DFT results

Compound  Symmetry  System  expt.  Functional  Result
R8 Si  -  C_Si center (site 2 of 2), 1 in 32  -  r2SCAN  length of lattice vector a 9.263 Å; c-axis lattice parameter 5.654 Å; ⟨d⟩ from the doped site to its 4 NNs 2.004 Å; lattice volume change on a per-atom basis -3.552 %
InGa6YN8  P-42m  Zn_Ga center (site 1 of 3), 1 in 12  -  PBE  length of lattice vector a 4.687 Å; c-axis lattice parameter 9.513 Å; ⟨d⟩ from the doped site to its 4 NNs 2.072 Å; lattice volume change on a per-atom basis 0.336 %
VNbO4  I-4m2  -  -  PBE  length of lattice vector a 3.885 Å; c-axis lattice parameter 9.845 Å; crystallographic density Dx 4.647 g/cm³; average nearest-neighbor distance ⟨dNN⟩ 1.987 Å; minimum distance between any two atoms 1.982 Å
CoAgAs2  P-3m1  -  -  PBE  length of lattice vector a 3.795 Å; c-axis lattice parameter 5.512 Å; crystallographic density Dx 7.647 g/cm³; average nearest-neighbor distance ⟨dNN⟩ 2.492 Å; minimum distance between any two atoms 2.404 Å
NaLiFe2As2  P4mm  P substituting for As (site 2 of 2), 1 in 8  -  PBEsol  length of lattice vector a 3.792 Å; c-axis lattice parameter 6.638 Å; ⟨d⟩ from the doped site to its 4 NNs 2.194 Å; lattice volume change on a per-atom basis -1.278 %
GaAl2F9  Cmmm  Cl_F center (site 4 of 4), 1 in 18  -  r2SCAN  length of lattice vector a 5.307 Å; unit cell dimension b 15.81 Å; ⟨d⟩ from the doped site to its 2 NNs 2.178 Å; lattice volume change on a per-atom basis 4.498 %
Co9Ag2Cu  Pm  -  -  PBEsol  length of lattice vector a 6.008 Å; unit cell dimension b 2.546 Å; c-axis lattice parameter 9.428 Å; crystallographic density Dx 9.688 g/cm³; average nearest-neighbor distance ⟨dNN⟩ 2.421 Å; β (conventional cell) 105.8 °
VAlBi  P3_112  -  -  PBE  length of lattice vector a 5.195 Å; c-axis lattice parameter 7.244 Å; crystallographic density Dx 8.441 g/cm³; average nearest-neighbor distance ⟨dNN⟩ 2.824 Å; average distance between Bi and its 14 nearest neighbours 3.118 Å
PdGa2Al2Ge  R3m  -  -  PBEsol  length of lattice vector a 4.289 Å; c-axis lattice parameter 20.58 Å
PtSeTe  P3m1  Bi substituting for Te, 1 in 9  -  PBEsol  length of lattice vector a 3.920 Å; c-axis lattice parameter 4.955 Å; ⟨d⟩ from the doped site to its 3 NNs 2.740 Å; lattice volume change on a per-atom basis 0.641 %
α-SnO  P4/nmm  -  a = 3.802, c = 4.836 Å (litharge type (B10), 299 K), density = 6.45 g/cm³ (tP4)  r2SCAN+rVV10  length of lattice vector a 3.800 Å; c-axis lattice parameter 4.753 Å; crystallographic density Dx 6.519 g/cm³; average nearest-neighbor distance ⟨dNN⟩ 2.221 Å; average layer spacing d_avg 4.753 Å
C15 HfV2  Fd-3m  Ti_V center, 1 in 16  -  PBE  length of lattice vector a 7.349 Å; ⟨d⟩ from the doped site to its 6 NNs 2.731 Å; lattice volume change on a per-atom basis 1.227 %
NaAlSi  Cmme  under -1% of biaxial strain in the (110) plane  -  PBE  length of lattice vector a 5.787 Å; unit cell dimension b 5.890 Å; c-axis lattice parameter 7.275 Å
LiPt7  Fm-3m  -  a = 7.725 Å (diffraction)  PBEsol  length of lattice vector a 7.747 Å
Ge  P-3m1  Sn substituting for Ge, 1 in 36  -  PBEsol  length of lattice vector a 4.033 Å; c-axis lattice parameter 6.628 Å; ⟨d⟩ from the doped site to its 4 NNs 2.599 Å; lattice volume change on a per-atom basis 1.177 %
InAlPSb  Pmm2  Mg_Al center, 1 in 8  -  PBEsol  length of lattice vector a 4.159 Å; unit cell dimension b 4.278 Å; c-axis lattice parameter 6.111 Å; ⟨d⟩ from the doped site to its 4 NNs 2.638 Å; lattice volume change on a per-atom basis 0.757 %
In3Al2As4Sb  Cm  Mg_Al center (next to 4 As), 1 in 6  -  PBE  length of lattice vector a 7.440 Å; unit cell dimension b 4.300 Å; c-axis lattice parameter 17.97 Å; ⟨d⟩ from the doped site to its 4 NNs 2.657 Å; lattice volume change on a per-atom basis 0.316 %
Sc4AlN5  C2/m  -  -  r2SCAN  length of lattice vector a 10.37 Å; unit cell dimension b 3.130 Å; c-axis lattice parameter 7.670 Å
Ga5As4Sb  Cm  -  -  r2SCAN  length of lattice vector a 13.50 Å; unit cell dimension b 4.079 Å; c-axis lattice parameter 9.975 Å
GeBi4Te7  P-3m1  -  a = 4.36 Å (GeSb4Te7 type, trigonal)  rev-vdW-DF2  length of lattice vector a 4.391 Å; c-axis lattice parameter 23.86 Å
In3AsSb2  P-3m1  -  -  PBEsol  length of lattice vector a 4.102 Å; c-axis lattice parameter 10.63 Å
Mg14AlBi  P-6m2  -  -  PBE  length of lattice vector a 6.433 Å; c-axis lattice parameter 10.22 Å
Zr4CAs4  I4/mmm  -  -  PBEsol  length of lattice vector a 4.639 Å; c-axis lattice parameter 21.56 Å; crystallographic density Dx 4.843 g/cm³; average nearest-neighbor distance ⟨dNN⟩ 2.505 Å; minimum distance between any two atoms 2.320 Å
Co6Pd  C2/m  -  -  PBE  length of lattice vector a 8.429 Å; unit cell dimension b 2.558 Å; c-axis lattice parameter 7.599 Å; crystallographic density Dx 9.360 g/cm³; average nearest-neighbor distance ⟨dNN⟩ 2.475 Å; β (conventional cell) 95.08 °